At the optB88-vdW level, the cesium silver lead fluoride CsAgPbF$_{6}$ (P312) shows a V/N of 22.8 Å³ per atom.
According to DFT-r2SCAN, the barium hafnium selenide Ba$_{2}$HfSe$_{4}$ (I4/mmm) (remark: without LO-TO splitting) has a maximum zone-center phonon frequency (no LO-TO splitting) of 232 cm⁻¹.
According to HISS, the cobalt hafnium niobium silicide Co$_{4}$HfNbSi$_{4}$ (Cmmm) has a theoretical bandgap of 0.00 eV.
According to Stillinger-Weber (force field), the cadmium mercury zinc selenide CdHg$_{3}$Zn$_{2}$Se$_{6}$ (Cm) has a polycrystalline transverse sound velocity of 1.809 km/s and a θ$_{D}$ from the mean sound velocity of 203.4 K.
According to DFT-HSE06, Sn$_{3}$As$_{2}$Se$_{3}$S$_{3}$ (P1) has a ΔH$_{f}$ of -0.23 eV per atom.
According to rVV10, Sn$_{3}$SSe$_{5}$ (P3m1) (lattice parameters set to Pt$_{3}$SSe$_{5}$ values) has a lowest Γ-point phonon frequency excluding acoustic modes (imaginary reported as negative) of 43.42 cm⁻¹.
At the DFT-r2SCAN level, YLaAgCu (F-43m) shows an average DOS within approximately ±0.2 eV of the Fermi level of 0.679 states/eV per atom, a directionally averaged bare plasma frequency of 4.813 eV and a ⟨ρλ⟩ (orientational average) of 12.33 10⁻¹⁶ Ω m².
According to HISS, Ga2Sb2TeS3Se2 (P1) has a V/N of 29.8 Å³ per atom.
At the DFT-r2SCAN level, V5Pd (Cmmm) (-0.75% uniaxial strain along [001]) shows a V/N of 13.4 Å³ per atom.
According to DFT-PBEsol, Ti2TaNbC4 (Pmm2) has a resistivity ρ at 300 K of 16.2 μΩ·cm.
At the DFT-r2SCAN level, Nb2Ta3 (C2/m) (on the lattice of Nb2Mo3) shows a mean nearest-neighbour distance of 2.751 Å and an average distance from the Ta site to its 8 nearest neighbors of 2.781 Å.
At the rVV10 level, the hafnium tin sulfide HfSn$_{2}$S$_{6}$ (R$\bar{3}$) shows a CBM effective mass of 0.50 m0.
At the PET-OMat-S (machine-learned potential) level, AuMgCuZn (F-43m) shows a bulk modulus K of 97 GPa.
At the DFT-HSE06 level, NaCl-type tin arsenide shows a theoretical bandgap of 0.00 eV.
At the rev-vdW-DF2 level, rosiaite-type calcium metaantimonate (biaxial ε$_{∥}$ = -4.5%, (0001) plane) shows a V/N of 12.9 Å³ per atom. Measurements on unstrained CaSb2O6 (P-31m) find a volume of 13.27 Å³/atom (294 K, diffraction).
At the DFT-r2SCAN level, BAl$_{3}$P$_{2}$Sb$_{2}$ (Cm) shows a lowest Γ-point phonon frequency excluding acoustic modes (imaginary reported as negative) of 52.09 cm⁻¹.
According to SCAN+rVV10, TlGaSSe (C2/m) has a theoretical bandgap of 0.51 eV.
At the DFT-PBEsol level, Rb$_{3}$SeO$_{4}$F (P$\bar{4}$3m) (remark: doubtful) shows a hole effective mass (harmonic mean over directions) of 3.409 m0.
At the HISS level, MgYSn2 (P4/mmm) (+0.75% shear strain between [001] and [110]) shows an average DOS within approximately ±0.2 eV of the Fermi level of 0.444 states/eV per atom, an average v$_{F}$ of 7.231 10⁵ m/s, an E$_{strained}$ − E$_{unstrained}$ of 0.123 meV/atom and a shearing stress (τ) of 0.164 GPa.
According to DFT-r2SCAN, bismuth-I (biaxial ε$_{∥}$ = -0.8%, (11$\bar{2}$0) plane) has a lowest Γ-point phonon frequency excluding acoustic modes (imaginary reported as negative) of 85.94 cm⁻¹.
At the DFT-HSE06 level, intermetallic Zr$_{2}$AgAl (P4/mmm) shows a θ$_{D}$ from the mean sound velocity of 299.0 K.
At the TM level, the magnesium yttrium sulfide MgY$_{2}$S$_{3}$ (P$\bar{3}$m1) shows a ΔH$_{f}$ of -1.94 eV per atom.
According to rVV10, InSbS$_{3}$ (Cmc2$_{1}$) (ε = +2.4% along [010], all other strain components zero) has an E$_{strained}$ − E$_{unstrained}$ of 1.746 meV/atom and a uniaxial tensile stress (negative in compression) of 0.876 GPa.
According to MACE-MPA-0+D3(BJ) (machine-learned potential), InGa$_{3}$AsBi$_{3}$ (Amm2) (biaxial ε$_{∥}$ = +1%, (001) plane) has a lowest Γ-point phonon frequency excluding acoustic modes (imaginary reported as negative) of 32.57 cm⁻¹.